Simulation summary

Within GGA-PBE, TiReTe4 (P-6m2) is found to have a density of states within about 0.2 eV of the Fermi level of 0.692 states/eV per atom.
Within GGA-PBEsol, GaAl2AsSb2 (#44) is found to have a lowest optical phonon at the zone centre (negative if imaginary) of 60.96 cm⁻¹.
MnRuAs (#189) was studied in GGA-PBEsol, where its volume equals 14.2 Å³ per atom. In experiments on it, the volume is 14.76 Å³/atom (diffraction).
Ag4CuAl5 (#187) (-2.25% uniaxial strain along [0001]) was studied in PET-MAD-S 1.6 (machine-learned potential), where its volume equals 15.8 Å³ per atom.
ordered Cd0.25Hg0.25Zn0.5S (#8) (-3.6% biaxial strain in the (010) plane) was studied in r²SCAN, where its computed smallest direct gap equals 1.374 eV.
Within r²SCAN, BiGa2N3 (#156) (remark: without LO-TO splitting) is found to have a highest zone-center phonon frequency of 624 cm⁻¹.
Within HSE06@PBE, BaZrO2Cl2 (#99) (at 8 GPa) is found to have a computed band gap of 3.98 eV.
HfTi2Si2 (#139) (-1.2% biaxial strain in the (110) plane) was studied in GGA-PBE, where its lattice constant a equals 3.789 Å, its lattice constant c equals 11.37 Å, its density equals 6.725 g/cm³, its mean distance to the nearest neighbour equals 2.505 Å, its shortest distance from Ti to its first shell of neighbours equals 2.549 Å and its longest distance from Ti to its first shell of neighbours equals 2.709 Å.
ZrTaN2 (P-6m2) (at 2 GPa) was studied in LAK, where its density of states within about 0.2 eV of the Fermi level equals 0.359 states/eV per atom and its mean Fermi velocity equals 4.580 10⁵ m/s.
Within GGA-PBE, ordered RuGe0.5Si0.5 (#123) (+2% biaxial strain in the (110) plane, other dimensions held) (remark: doubtful) is found to have a mean Fermi velocity of 7.591 10⁵ m/s.
Within GGA-PBE, lanarkite (Pb2SO5) (-3% uniaxial strain along [010], other dimensions held) is found to have a mean electron effective mass of 0.57 electron masses.
Within rigid-ion Morse (force field), theta-Al2O3 (-1.5% biaxial strain in the (001) plane) is found to have a volume of 8.8 Å³ per atom. Experiment gives unstrained Al2O3 (C2/m) a volume of 9.37 Å³/atom (diffraction).